Compound  Space group  System  expt.  Functional  Remark  Result
(100)-oriented ScIn2N3 surface  Cmc21  slab thickness = 16.0 Å  -  r²SCAN  -  E_surf 1.5 J m-2
(100)-oriented Co2NiSi6 surface  I4/mmm  slab thickness = 7.5 Å  -  LDA  doubtful: the cell's symmetry or starting geometry may have kept it from a lower structure  density of states N(E) averaged over approximately E_F ± 0.2 eV 0.537 states/eV per atom
(11-20)-oriented CaAl2Si2 surface  P-3m1  slab thickness = 8.3 Å  -  r²SCAN  -  valence band maximum below the vacuum level 4.1 eV
dibismuth tritelluride  R-3m  -  volume 33.95 Å³/atom (diffraction)  MACE-MPA-0+D3(BJ) (machine-learned potential)  -  V/N 34 Å^3/atom
Hf4Se3Te5  P3m1  P substituting for Se (site 3 of 3), 11.1% P  -  PBE+D3(BJ)  -  a 3.806 angstrom; c 25.52 angstrom; mean dopant–neighbour distance over the 3 closest atoms 2.522 angstrom; relative variation of the volume per atom -1.256 %
CsRbPdCl6  F-43m  neutral chlorine vacancy, 36-atom supercell  -  LDA  doubtful  total spin magnetic moment of the cell 1 Bohr magnetons
SnPtS2Se2  C2/m  -  -  PBE+D3(BJ)  doubtful  density of states N(E) averaged over approximately E_F ± 0.2 eV 0.056 states/eV per atom
L12 Fe3Pt  Pm-3m  lead substitutional on platinum, 1 of 8 replaced  -  LDA  -  density of states N(E) averaged over approximately E_F ± 0.4 eV 1.290 states/eV per atom; spin polarisation near the Fermi level -15.75 %; total spin magnetic moment of the cell 59.53 Bohr magnetons; maximum local spin moment 2.387 Bohr magnetons
Mo2SSe3  C2/m  freestanding sheet, 1L  -  SevenNet-0+D3(BJ) (machine-learned potential)  -  enthalpy of formation -0.7 eV atom⁻¹
LiZnPTeSe3  P1  -  -  HSEsol  doubtful: it includes the strain energy of another functional's geometry  LiZnPTe4–LiZnPSe4 mixing energy (I-4 endmembers as reference) 5.795 meV atom⁻¹
(110)-oriented PtPdNi2 surface  Pmmm  slab thickness = 8.7 Å  -  r²SCAN  -  magnetic moment per atom 0.7 Bohr magnetons per atom
niobium disilicide  -  (0001)-cut slab, approximately 9 Å thick, with Ta on the outermost Nb sites  -  PBE  -  E_vac − E_F 4.1 eV
TaNbN2  Imm2  -  -  SevenNet-0 (machine-learned potential)  -  V/N 11 Å^3/atom
(0001)-oriented phenacite-type trigermanium tetranitride surface  -  slab thickness = 4.7 Å  -  PBE  -  mean NN distance 1.800 angstrom; separation of the film's two opposite outermost atomic planes 3.826 angstrom; smallest interatomic separation 1.742 angstrom
Mg2CdZnO4  P3m1  neutral magnesium-on-cadmium antisite, 32-atom host supercell, chemical potentials taken from the elemental phases  -  PW91  doubtful: it includes the strain energy of another functional's geometry  formation enthalpy -3.8 eV
BaSrF4  P4/nmm  -  -  PET-MAD-S 1.6 (machine-learned potential)  -  V/N 18 Å^3/atom
Ni3Zn2Al  P4/mmm  -  -  LDA  -  density of states N(E) averaged over approximately E_F ± 0.4 eV 0.467 states/eV per atom
Ba3TaTi2O9  P4/mmm  neutral oxygen vacancy (site 2 of 4), 30-atom host supercell, chemical potentials taken from the elemental phases  -  r²SCAN  doubtful: it includes the strain energy of another functional's geometry  formation enthalpy 6.5 eV
Hf3TiC4  Cmmm  -  -  PBEsol  -  a 6.415 angstrom; b-axis lattice constant 9.077 angstrom; c 3.214 angstrom
MoVS3Te  P3m1  neutral tellurium-on-sulfur antisite (site 3 of 3), 24-atom supercell  -  PBE+D3(BJ)  -  mean outward displacement of first-shell atoms from the defect site 0.110 angstrom; maximum displacement of a host atom from its unrelaxed position 0.111 angstrom
Ba2LaCu3O6  P4/mmm  Sr substituting for Ba, 1 in 4  -  PBE  doubtful  density of states N(E) averaged over approximately E_F ± 0.4 eV 0.246 states/eV per atom
Pd3PtGe2Si2  Pm  -  -  PET-MAD-S 1.6 (machine-learned potential)  -  enthalpy of formation -0.5 eV atom⁻¹
(100)-oriented Mg6SiSnGe surface  Imm2  slab thickness = 4.6 Å  -  HSE06  -  calculated smallest direct gap 0.941 eV
Al4GeO8  C2/m  -  -  HSE06@PBE  -  calculated E_gap 5.5 eV